Calculated properties

r²SCAN gives YSc$_2$Hf$_3$C$_6$ (C2/m) a ΔH$_f$ of -0.73 eV per atom.
r²SCAN predicts that Be$_3$Zn$_3$SiGe$_5$As$_{12}$ (C2) has an average distance d$_{avg}$ from Si to the 4 nearest atoms of 2.379 Å and an average distance d$_{avg}$ from Ge to the 4 nearest atoms of 2.438 Å.
SOGGA11 predicts that the $\mathrm{Rh_{Ta}}$ defect in cubic perovskite KTaO$_3$ (1/8 substitution) has a calculated maximum bandgap in the neighbourhood of the Fermi energy of 1.086 eV and a calculated E$_{gap}$ (HOMO-LUMO) of 0.000 eV. As measured, undoped KTaO3 (Pm-3m) has a band gap of 3.6 eV (powder, diffuse reflectance absorption spectroscopy).
r²SCAN predicts that a (110)-oriented surface of CoCu$_3$Al (I4mm) (7.5 Å thick film) has a density of states within about 0.2 eV of the Fermi energy of 0.435 states/eV per atom, a spin polarization near the Fermi level of -16.84 % and a largest atomic spin magnetic moment of 2.032 μB.
HSE06 predicts that Cu substituting for Mn in MnIn2S2Se2 (Cm) (1 in 4) (remark: doubtful) has a substitution energy of 2.35 eV.
AM05 gives the $\mathrm{Co_{Ca}}^{0}$ defect in CaLaCo$_4$ (F-43m) (supercell of 24 atoms) a density of states within about 0.4 eV of the Fermi energy of 1.475 states/eV per atom, a spin polarization near the Fermi level of -68.32 %, a total spin magnetic moment of the cell of 20.64 μB and a largest atomic spin magnetic moment of 1.656 μB.
r²SCAN predicts that LaY$_5$Sb$_6$ (C2/m) has a minimum atomic pair distance r$_{min}$ of 3.076 Å.
HSE06 gives a neutral Ar interstitial in BaN3Cl (P21/m) (30-atom cell) a calculated maximum bandgap in the neighbourhood of the Fermi energy of 5.439 eV and a calculated E$_{gap}$ (HOMO-LUMO) of 5.439 eV.
PBEsol gives a (11-20)-oriented surface of CaNi$_2$Ga (P6$_3$/mmc) (10.2 Å thick film) a calculated bandgap energy of 0.00 eV.
r²SCAN gives La$_6$IrCo (R-3) a unit-cell parameter a of 6.887 Å and a length of lattice vector c of 19.99 Å.
PBEsol gives In2Ga5P3Sb4 (R3m) a shear modulus (VRH average) of 32.18 GPa, a Young's modulus E in the Hill approximation of 81.53 GPa, a C$_{11}$ of 106.2 GPa, a C$_{12}$ of 38.44 GPa and a C$_{13}$ of 29.50 GPa.
WC gives the $\mathrm{Ti_{Ir}}^{0}$ defect in HfTiIr$_4$Zn$_2$ (P4/mmm) (supercell of 32 atoms) a density of states within about 0.4 eV of the Fermi energy of 0.367 states/eV per atom.
BEEF-vdW predicts that a (11-20)-oriented surface of Ir$_3$Co$_4$ (R3m) (6.6 Å thick film) has a density of states within about 0.2 eV of the Fermi energy of 1.309 states/eV per atom, a spin polarization near the Fermi level of -24.89 % and a largest atomic spin magnetic moment of 1.849 μB.
HSE06 predicts that the $\mathrm{V_{Se}}^{0}$ defect (next to 2 Cu and 2 Pd) in PdCu$_2$Se$_4$ (Imma) (supercell of 28 atoms) has a density of states within about 0.4 eV of the Fermi energy of 0.412 states/eV per atom.
HSE06 gives a (100)-oriented surface of InGa$_4$As$_2$Sb$_3$ (I-4m2) (6.4 Å thick film) a calculated E$_g$^dir of 0.626 eV.
PBEsol gives MgZn2-type ScRe$_2$ a V/N of 16.9 Å3/atom. In the lab, it shows a volume of 17.23 Å³/atom (diffraction).